LDA gives open-framework elemental silicon (Si24) (pressurized to 2 GPa) a theoretical band gap of 0.39 eV. When Si (Cmcm) at ambient pressure is measured, the band gap is 1.29 eV (powder, optical absorption edge).
PBE gives trigonal Cd2HgZnS4 (space group P3m1) (biaxial ε_∥ = +1.6%, (0001) plane) a theoretical band gap of 0.66 eV.
optB88-vdW predicts that hexagonal AlTaSe4 (space group P-6m2) (pressurized to 1 GPa) has a theoretical band gap of 0.00 eV.
PBE gives orthorhombic Nb2MoN3 (space group Immm) a theoretical band gap of 0.00 eV.
LDA gives trigonal MoWSe4 (space group P-3m1) (uniaxial [11-20] strain of -1.2%) a theoretical band gap of 0.72 eV. Experimentally, Mo0.5W0.5Se2 (monolayer, P63/mmc) has an optical gap of 1.65 eV (monolayer, 12 K, photoluminescence).
B3PW91 gives tetragonal InAlP2 (space group P-4m2) (uniaxial [001] strain of -1%) a theoretical band gap of 2.82 eV. When Al0.5In0.5P (alloy, F-43m) is measured, the smallest direct gap is 2.69 eV (film, 5 K).
LDA predicts that tetragonal WTiO4 (space group I-4m2) (pressurized to 5 GPa) has a theoretical band gap of 0.00 eV.
HSE06@PBE predicts that tetragonal NaAg2PS4 (space group I-4) has a theoretical band gap of 2.64 eV.